Formula, Space group, Case, Theory, Remark, Average volume per atom [Å³/atom], measured
Au2InMgSn, "P-6m2, hexagonal", -, DFT-PBE, -, 23.4, -
IrO5W, "Amm2, orthorhombic", -, DFT (LDA), -, 12.7, -
CPb3, "P-4m2, tetragonal", +3% biaxial strain in the (001) plane, PET-MAD-S 1.6 (machine-learned potential), -, 28.6, -
In2S3, R-3, -, PET-OMat-S (machine-learned potential), -, 23.9, In2S3 (R-3c): volume = 21.83 Å³/atom (diffraction)
Be12Ta, "I4/mmm, tetragonal", -, DFT-PBEsol, -, 8.5, -
FeNi, "P4/nmm, tetragonal", started as Cmme, EAM (force field), doubtful: it relaxed to a cell whose proportions differ from the given one's by over 8%, 10.7, FeNi (P4/mmm): volume = 11.49 Å³/atom (diffraction)
ordered BaTi0.5Zr0.5O3, "P4/mmm, tetragonal", at 3 GPa, PET-OMAD-S (machine-learned potential), -, 13.4, -
ordered Zr0.25Ti0.75O2, "C222, orthorhombic", +1.5% uniaxial strain along [010], rigid-ion Morse (force field), -, 12.2, -
CuCdZn4O6, R3, -, WC, -, 12.2, -
C2MoSi, "P6_3mc, hexagonal", +2% uniaxial strain along [0001], PET-OMat-S (machine-learned potential), -, 11.7, -
AuScCl4, C2/m, at 6 GPa, PBE+D3(BJ), -, 20.8, -
BiPS4, "I-4, tetragonal", -, DFT (LDA), -, 22.6, BiPS4 (Ibca): volume = 24.13 Å³/atom (diffraction)
ordered SrZr0.5Ti0.5O3, "I4/m, tetragonal", -2.25% uniaxial strain along [110], PET-MAD-S 1.6+D3(BJ) (machine-learned potential), -, 12.6, -
ordered Sn0.25Si0.75O2, "P3, trigonal", -, SevenNet-0+D3(BJ) (machine-learned potential), -, 17.5, -
AsF6Li, "R-3, rhombohedral", -, PBE+D3, -, 12.0, -
SnGeSi6, R3m, -, RPBE, -, 23.0, -
GaLaO3, "Pm-3m, cubic", -, optB88-vdW, -, 12.1, GaLaO3 (Pnma): volume = 11.74 Å³/atom (diffraction)
As3BGa2, "P3m1, trigonal", +1% biaxial strain in the (0001) plane, DFT-r2SCAN, -, 20.2, -
beta-N4Si3, "P6_3/m, hexagonal", +1.5% uniaxial strain along [0001], GFN1-xTB (tight binding), -, 11.4, "unstrained N4Si3 (P63/m): volume = 10.39 Å³/atom (200 K, diffraction)"
HfO6PbSrZr, "F-43m, cubic", -, SevenNet-0 (machine-learned potential), -, 14.6, -
MgTiO3, P4mm, at 2.5 GPa, MACE-MPA-0 (machine-learned potential), -, 12.6, MgTiO3 (R-3) at ambient pressure: volume = 10.25 Å³/atom (diffraction)
CoGeNiSi, "P2_1, monoclinic", +2% uniaxial strain along [010], PET-MAD-S 1.6 (machine-learned potential), -, 11.6, -
ordered K0.5Li0.5NbO3, "R3, rhombohedral", -1% biaxial strain in the (0001) plane, DFT-PBE, -, 15.4, -
NbO4W, "Cmmm, orthorhombic", +1.6% biaxial strain in the (001) plane, DFT-PBE, -, 11.9, -
CoNaO2, "P-3m1, trigonal", -, DFT-PBE, -, 9.9, -
spinel LiO4V2, -, -, DFT-PBEsol, -, 9.6, "volume = 10.00 Å³/atom (295 K, diffraction)"
AlGaInSb3, "P3m1, trigonal", -, PET-OMat-S (machine-learned potential), -, 32.2, -
AlGaInN3, "P3m1, trigonal", -, PET-OMAD-S+D3(BJ) (machine-learned potential), -, 12.2, -
MgH2, Pa-3, -, DFT-PBEsol, -, 9.1, MgH2 (P42/mnm): volume = 10.27 Å³/atom (diffraction)
CInNbSn, "P3m1, trigonal", at 0.5 GPa, MACE-MPA-0 (machine-learned potential), -, 19.9, -
Sn3Pb2Si, P3m1, -, DFT-PBEsol, -, 34.2, -
Mo2NbW, "Fm-3m, cubic", -, SevenNet-0 (machine-learned potential), -, 16.5, -